First-principles data

[rVV10+SOC] HfZrVS6 [R3]: net magnetization = 0.11 μ_B/atom
[M06-SX] triclinic Cd2Pb4Se3S3 [P1], using the Cd2Hg4Se3S3 cell parameters: calculated smallest valence-to-conduction band gap at the same k-point = 2.015 eV
[r²SCAN] monoclinic LiSeAsS [Cm]: calculated smallest valence-to-conduction band gap at the same k-point = 0.782 eV
[r²SCAN] tetragonal Cu3CS4 [I-42m]: atomic volume = 15.3 Å3/atom
[r²SCAN+D3(BJ)] LaFBr2 [R3m]: formation enthalpy = -3.22 eV per atom
[HSE] cubic Mn2CoGe [F-43m] (remark: doubtful: the run may have ended in a false, metastable or unconverged electronic or spin state): net magnetization = 2.25 μ_B/atom [experiment: saturation moment per atom = 0.7475 μB (polycrystal, 5 K, SQUID)]
[SOGGA] orthorhombic Co3Rh3Pt2 [Pmm2], using the Fe3Co3Pt2 cell parameters: N(E) within ~0.2 eV of EF = 1.204 states/eV per atom, spin polarisation in the vicinity of the Fermi level = -6.00 %, max. atomic spin moment ms = 1.825 μB
[GGA-PBEsol] trigonal SnGeSi10 [P3m1] (remark: without LO-TO splitting): highest-frequency Γ mode without LO–TO splitting = 492 cm^-1
[r²SCAN] zircon-type YbVO4: elastic stiffness constant C33 = 334.6 GPa, elastic stiffness constant C44 = 51.12 GPa, Poisson's ratio νH in the Hill approximation = 0.332, longitudinal sound velocity vl (polycrystalline) = 6.114 km/s, polycrystalline transverse sound velocity = 3.067 km/s, θD from the mean sound velocity = 438.9 K
[r²SCAN] tetragonal Ba8LaYC10 [P4]: N(E) within ~0.4 eV of EF = 1.056 states/eV per atom
[v2-sregTM] trigonal Co3CuAl2 [P3m1], at 6 GPa: N(E) within ~0.2 eV of EF = 0.644 states/eV per atom, spin polarisation in the vicinity of the Fermi level = -33.92 %, max. atomic spin moment ms = 1.426 μB
[r²SCAN] AgCu2Cl4 [P-42m], at 1 GPa: atomic volume = 22.6 Å3/atom
[GGA-PBEsol] orthorhombic SrPd2AsP3 [Imm2], +1.6% biaxial strain parallel to (010), zero out-of-plane strain: N(E) within ~0.2 eV of EF = 0.223 states/eV per atom, strain energy = 6.849 meV/atom, ⟨σ∥⟩ (tension positive) = 3.280 GPa
[GW (G0W0 from r²SCAN)] orthorhombic CsMg3ZnPAs2 [Pmm2]: calculated band gap = 2.05 eV
[HSE] Hg2Zn5S5Se2 [R3m]: calculated smallest valence-to-conduction band gap at the same k-point = 1.708 eV
[HSE] Zr3Ir2RhIn3 [P-62m], on the lattice of Zr3Ir2RhAl3: calculated band gap = 0.00 eV
[r²SCAN] GdSH [P4/nmm], at 4 GPa: atomic volume = 15.2 Å3/atom
[GGA-PBEsol] trigonal ZnHg2STe2 [P3m1]: bulk modulus B = 46 GPa
[r²SCAN] trigonal NaLiAuF6 [P-31c], using the NaLiCuF6 cell parameters: calculated band gap = 0.00 eV
[GGA-PBEsol] hexagonal MgHf2B6 [P6/mmm], using the MgTi2B6 cell parameters: elastic stiffness constant C33 = 611.5 GPa, elastic stiffness constant C44 = 290.7 GPa, Poisson's ratio νH in the Hill approximation = 0.176, longitudinal sound velocity vl (polycrystalline) = 8.621 km/s, polycrystalline transverse sound velocity = 5.404 km/s, θD from the mean sound velocity = 863.0 K
[GGA-PBEsol] SrAuAs [P-6m2], +1.6% biaxial strain in the (0001) plane: atomic volume = 24.7 Å3/atom
[HSE] tetragonal Mg2Cu [P4/mmm]: calculated band gap = 0.00 eV [experiment: Mg2Cu (Fddd): band gap = 0 eV (metallic, no gap)]
[HSE] tetragonal LaAu4Al3 [P4/mmm], using the LaAu4Ga3 cell parameters (remark: doubtful: the k-mesh, or the interpolation on it, may be too coarse): modulus of rigidity (Hill average) = 31.12 GPa, modulus of elasticity (Hill average) = 84.35 GPa, elastic stiffness constant C44 = 25.47 GPa
[r²SCAN+D3(BJ)] triclinic C4H5N3O5 [P-1], (001) plane strained biaxially by -1.5%: atomic volume = 9.3 Å3/atom [experiment: unstrained C4H5N3O5 (P-1): volume = 9.84 Å³/atom (170 K, diffraction)]
[HSE] trigonal Rb3ErV2O8 [P-3m1], (11-20) plane strained biaxially by -1.2% (remark: not the ground state): calculated band gap = 4.98 eV
[HSE] Na2MnF6 [P-31m], spins alternating (10-10) planes: max. atomic spin moment ms = 2.662 μB, E − EFM (FM-initialized reference) = -0.02 meV per Mn atom
[r²SCAN] monoclinic Ag7AuGa2Sb [Cm]: atomic volume = 17.9 Å3/atom
[GGA-PBEsol] orthorhombic InS [Pnnm], +1.5% [001] uniaxial strain (remark: doubtful: it relaxed to a cell whose proportions differ from the given one's by over 8%): mh* (harmonic average over directions) = 0.304 m0, strain energy = 0.914 meV/atom, uniaxial stress σ (positive in tension) = 0.923 GPa
[r²SCAN] hexagonal Zr5Sn4 [P6_3/mcm]: formation enthalpy = -0.66 eV per atom
[HSE06+D3] SnO [Cmce] (remark: doubtful): mh* (harmonic average over directions) = 0.724 m0
[WC] tetragonal K2MoOCl5 [I4mm], -3% [100] uniaxial strain: max. atomic spin moment ms = 0.815 μB
[HSE06+D3(BJ)] BiZnPTe [R-3m] (remark: doubtful: it includes the strain energy of another functional's geometry): formation enthalpy = -0.14 eV per atom